Calculated properties

r2SCAN+D3(BJ) predicts that an ultrathin sheet of monoclinic SnZnS2 [No. 8] (thickness of 3 layers) has a CBM effective mass of 0.33 m_e.
As measured, MgF2 (P42/mnm) has a volume of 10.73 Å³/atom (diffraction). r²SCAN gives tetragonal MgF2 a mean atomic volume of 10.8 A^3/atom.
GGA-PBEsol gives the (100) facet of monoclinic K2HOBr [No. 11] (film 19.0 angstroms in thickness) a surface formation energy of 0.19 J/m².
GGA-PBEsol predicts that monoclinic CuAgSiSSe2 [No. 4] has a mean atomic volume of 20.7 A^3/atom.
HSE gives the (100) facet of inverse perovskite Ba3GeO [No. 62] (film 7.5 angstroms in thickness) (remark: doubtful: it includes the strain energy of another functional's geometry) a surface formation energy of 0.36 J/m².
PET-MAD-S 1.6+D3(BJ) (machine-learned potential) gives orthorhombic SrLaAgSTe2 [No. 63] a K_0 of 46 GPa.
r2SCAN+rVV10 gives the (100) facet of tetragonal NbRuNiAl [No. 119] (film 4.0 angstroms in thickness) a D(E) averaged from about 0.2 eV below to about 0.2 eV above E_F of 0.684 states/eV per atom.
OFR2 predicts that the (110) facet of monoclinic LaYCrN4 [No. 11] (film 7.6 angstroms in thickness) has a calculated min. direct gap of 1.497 eV.
MACE-MPA-0 (machine-learned potential) predicts that CrMn2Al [P4/mmm] has a formation energy of -0.22 eV per atom.
GGA-PBEsol predicts that the (0001) facet of trigonal Fe9PtPd2 [No. 164] (film 12.7 angstroms in thickness) has a D(E) averaged from about 0.2 eV below to about 0.2 eV above E_F of 1.147 states/eV per atom, a DOS spin polarization near E_F of -67.14 % and a maximum site-projected spin moment of 2.853 μ_B.
SOGGA predicts that trigonal PtAgBi2 [No. 164] has a calculated bandgap of 0.00 eV.
GGA-PBEsol predicts that Nb4AlGeC2 [P-6m2] has a D(E) averaged from about 0.4 eV below to about 0.4 eV above E_F of 0.416 states/eV per atom, a G_Hill of 107.2 GPa, an isotropic Young's modulus in the Voigt–Reuss–Hill (VRH) scheme of 271.2 GPa, a single-crystal elastic constant C11 of 304.9 GPa, a single-crystal elastic constant C12 of 118.5 GPa and a single-crystal elastic constant C13 of 151.2 GPa.
WC gives the (0001) facet of trigonal Ca2Pd6Sn [No. 164] (film 17.9 angstroms in thickness) (remark: doubtful: it includes the strain energy of another functional's geometry) a surface formation energy of 1.09 J/m².
HSE predicts that the Pb_Ta defect (next to 5 As, 3 P and 3 Ta) in monoclinic Ta3MoAs4P4 [No. 8] (substitution level 1/9) has a substitution energy E_sub of 5.35 eV.
SCAN predicts that the Ga_As defect in hexagonal Ca3AsP2 [No. 189] (substitution level 1/6) (remark: doubtful: it includes the strain energy of another functional's geometry) has a substitution energy E_sub of 2.10 eV.
SevenNet-l3i5 (machine-learned potential) predicts that orthorhombic MnCo5 [No. 38] has a G_Hill of 100.3 GPa, an isotropic Young's modulus in the Voigt–Reuss–Hill (VRH) scheme of 228.5 GPa, a maximum zone-centre vibrational frequency of the computational cell of 334.9 cm^-1, a Poisson's ratio (Hill) of 0.139, an aggregate compressional wave velocity V_P of 5.106 km/s and a transverse elastic wave velocity in the polycrystal of 3.305 km/s.
PET-MAD-S 1.6+D3(BJ) (machine-learned potential) predicts that the (100) facet of orthorhombic CaHfS3 [No. 62] (film 7.0 angstroms in thickness) has a surface formation energy of 0.93 J/m².
GGA-PBEsol gives the (100) facet of tetragonal MgY2Ga2 [No. 127] (film 7.3 angstroms in thickness) a work function φ of 3.27 eV.
SevenNet-0 (machine-learned potential) gives a neutral Li-on-Tl antisite in Na2LiTlCl6 [R3] (40-atom cell, from the pure elements) a formation enthalpy of 0.44 eV.
r2SCAN+D3(BJ) predicts that the Br_Se defect (next to 6 Bi) in triclinic Bi5SbSe2Te7 [No. 1] (substitution level 1/4) has an a-axis length of 4.312 angstrom, a b-axis length of 11.66 angstrom, a c-axis length of 11.40 angstrom, a doped-site bond distance d_avg, averaged over the 6 nearest neighbours of 3.264 angstrom and a relative change in mean atomic volume of 1.100 %.
HSEsol predicts that trigonal TiP2O6F2 [No. 147] (remark: doubtful) has a direction-averaged hole mass m_h (harmonic mean) of 8.560 m_e.
r²SCAN predicts that a (001) thin film of CsAuTe (about 14 Å thick, with rubidium in place of the outermost cesium) has an electron affinity (EA) of 2.32 eV.
r²SCAN predicts that Al substituting for Hg in Cd2HgZnTe4 [R3m] (1 in 4) (remark: doubtful) has a substitution energy E_sub of 0.07 eV.
GGA-PBEsol predicts that In2CrAlO6 [R3] has a single-crystal elastic constant C33 of 227.5 GPa, a single-crystal elastic constant C44 of 95.67 GPa, a maximum site-projected spin moment of 2.772 μ_B, a MCA energy (positive for easy-axis anisotropy) of 0.002 meV/atom, an E_MCA/V (easy axis positive) of 0.030 MJ/m³ and a m_L (most magnetic element) of -0.035 μ_B.
GGA-PBEsol predicts that Ge substituting for V in AlVO4 [F-43m] (1 in 4) has a substitution energy E_sub of 5.24 eV.
GGA-PBEsol predicts that orthorhombic Rb2GeClI2Br [No. 71] has a CBM effective mass of 0.17 m_e.
r²SCAN gives monoclinic PdPt3Si4 [No. 6] a formation energy of -0.65 eV per atom.
HSE gives the Cu_Al^0 defect (site 1 of 5) in rhombohedral TiCuAl5 [No. 160] (28-site supercell) a D(E) averaged from about 0.4 eV below to about 0.4 eV above E_F of 0.429 states/eV per atom.
HSE gives the Vac_Ti^0 defect (4-fold site) in orthorhombic Ti4ZnN2 [No. 63] (42-atom simulation cell, with respect to the elemental phases) (remark: doubtful: it includes the strain energy of another functional's geometry) a formation enthalpy of 4.93 eV.
r2SCAN+rVV10 predicts that the (11-20) facet of hexagonal TiCrAlC [No. 187] (film 5.8 angstroms in thickness) has a surface formation energy of 2.76 J/m².
r²SCAN gives the Y_Lu defect in orthorhombic LaLuO3 (substitution level 1/8) a substitution energy E_sub of 0.13 eV.
HSE predicts that triclinic Ca2Mg3In2 [No. 2] has a mean atomic volume of 27.5 A^3/atom.